Simulation summary

calcium molybdenum arsenide (CaMo$_2$As$_2$) (space group P$\bar{6}$m2) by r2SCAN, with faces that a learned potential relaxed and DFT didn't → E$_f$ (5 nm NP, from slabs relaxed by MLIP, not DFT) -0.411 eV atom⁻¹
Be2AlSi2N5 (space group P21) by r2SCAN meta-GGA → ρ 3.25 g/cm^3, decomposition energy (negative if stable) 37 meV atom⁻¹, crystal binding energy relative to isolated atoms 5.86 eV atom⁻¹
copper tantalum sulfide (CuTa$_3$S$_6$) (space group Cmc2$_1$) by r2SCAN meta-GGA → calculated energy band gap 0.00 eV
Cu5Zn8 (space group I-43m), (110) surface by r2SCAN meta-GGA → E$_{surf}$ 1.35 J/m^2
yttrium cobalt boride (YCo$_2$B$_2$) (space group I4/mmm), (103) surface, NM calculation by r2SCAN meta-GGA → E$_{surf}$ 2.23 J/m^2
zirconium ruthenium aluminum carbide (Zr$_3$Ru$_{12}$AlC$_4$) (space group P4/mmm) by HSE06 hybrid DFT → ρ 9.93 g/cm^3, decomposition energy (negative if stable) 25 meV atom⁻¹
TaHfO$_3$N (space group P2$_1$/c) by HSE06 hybrid DFT → calculated energy band gap 3.55 eV [measured: Ta0.5Hf0.5N0.5O1.5 (alloy, P21/c): band gap 2.27 eV (diffuse reflectance)]
TiO$_2$ (titanium dioxide) (space group Fd$\bar{3}$m), (110) surface by r2SCAN meta-GGA → E$_{surf}$ 0.60 J/m^2 [measured: TiO2 (rutile, P42/mnm): mean surface energy 2.2 J/m² (anhydrous surface)]
VMgSi$_2$O$_6$ (space group P2$_1$/c) by r2SCAN+U → incompressibility 118 GPa
radium tin oxide (RaSnO$_3$) (space group P6$_3$/mmc) by r2SCAN+rVV10 → ρ 8.76 g/cm^3, decomposition energy (negative if stable) 9 meV atom⁻¹, crystal binding energy relative to isolated atoms 5.19 eV atom⁻¹
scandium zirconium molybdenum nitride (Sc$_2$ZrMoN$_4$) (space group Pmmn), (001) surface by RPBE → CO adsorption energy using the revised PBE functional of Hammer, Hansen and Nørskov -1.54 eV
Bi$_{25}$RhMg$_{24}$Li$_2$Na$_{26}$ (space group P2) by r2SCAN+rVV10 → formation enthalpy -0.48 eV atom⁻¹
Zr$_{16}$Cu$_7$N$_{16}$Se$_{12}$ (space group R3m) by r2SCAN meta-GGA → volume per atom 15.5 Å^3/atom
Cu$_2$BaGeSe$_2$S$_2$ (space group P3$_1$21) by an optimally tuned hybrid (PBE-based, with a spin-orbit correction) → calculated E$_g$^dir − E$_g$ (optimally tuned hybrid) 0.04 eV
FeRh (space group P4/nmm), (111) surface by r2SCAN meta-GGA → work function φ 4.63 eV
magnesium platinum vanadium oxide (Mg$_5$PtV$_{12}$O$_{36}$) (space group C2/m), (100) surface by r2SCAN meta-GGA → ionisation energy 5.31 eV
stibioclaudetite (SbAsO$_3$), (010) surface by r2SCAN+rVV10 → ionisation potential from a semi-local functional 5.87 eV, semi-local DFT electron affinity (EA) 2.10 eV
tungsten aluminum carbide (W$_6$Al$_2$C$_5$) (space group P6$_3$/mmc) by r2SCAN meta-GGA → formation enthalpy -0.12 eV atom⁻¹
radium niobium oxide (RaNb$_2$O$_3$) (space group I4/mmm), (001) surface by r2SCAN meta-GGA → E$_{surf}$ 0.44 J/m^2
N$_2$S$_3$O$_2$ (space group C2/c) by HSE06 hybrid DFT → calculated E$_g$^dir 2.30 eV
Li4Sr2CaSi2N6 (space group C2/m) by r2SCAN meta-GGA → net spin moment 0.00 μ_B/atom
LaBa$_3$BC$_{25}$F$_5$ (space group R3) by r2SCAN meta-GGA → ρ 3.87 g/cm^3, decomposition energy (negative if stable) 38 meV atom⁻¹, crystal binding energy relative to isolated atoms 6.96 eV atom⁻¹, electronic DOS g(E$_F$) 0.21 per eV per atom
calcium yttrium silicide (CaYSi$_2$) (space group Amm2) by r2SCAN meta-GGA → calculated energy band gap 0.00 eV
intermetallic TiAg$_2$Al$_5$ (space group Pmma) by r2SCAN meta-GGA → ρ 5.17 g/cm^3, decomposition energy (negative if stable) 37 meV atom⁻¹, crystal binding energy relative to isolated atoms 3.75 eV atom⁻¹, electronic DOS g(E$_F$) 0.31 per eV per atom